Calculated properties

We ran optB88-vdW on FeMn$_4$ (I4/m) (remark: not the ground state; doubtful) and found that its volume is 10.6 Å³ per atom.
We ran SevenNet-0 (machine-learned potential) on IrPt$_2$Cu (Pmmm) (remark: doubtful: it relaxed to a cell whose proportions differ from the given one's by over 8%) and found that its volume is 14.5 Å³ per atom.
We ran DFT (PBEsol) on ferroelectric NaNO$_2$ (at 10 GPa) and found that its volume is 10.6 Å³ per atom. Experiment gives NaNO2 (Imm2) at ambient pressure a volume of 13.92 Å³/atom (diffraction).
When CdCu$_2$O$_3$ (Pmmn) is calculated with MACE-MPA-0 (machine-learned potential), the volume is 12.7 Å³ per atom.